First-principles data

1. IrCoCdSi in P4mm: PBEsol mean atomic volume 13.5 Å^3/atom
2. MgAgAs-type ErNiSb: PET-OMat-S (machine-learned potential) mean atomic volume 20.9 Å^3/atom; vs experimental value: volume 20.55 Å³/atom (diffraction)
3. GaB3P4 in P-43m: PET-MAD-S 1.6 (machine-learned potential) mean atomic volume 13.6 Å^3/atom
4. SnSi4Ge3C2 in Imm2: PBE mean atomic volume 17.8 Å^3/atom
5. SrCa in P4/mmm: r²SCAN mean atomic volume 49.8 Å^3/atom
6. Ga2AlPAs2 in P3m1: PBEsol mean atomic volume 21.9 Å^3/atom
7. CuSbS2 in Pnma: r²SCAN mean atomic volume 21.0 Å^3/atom; vs experimental value: volume 20.69 Å³/atom (diffraction)
8. Li2BiSbO6 in R3: vdW-DF-cx mean atomic volume 12.3 Å^3/atom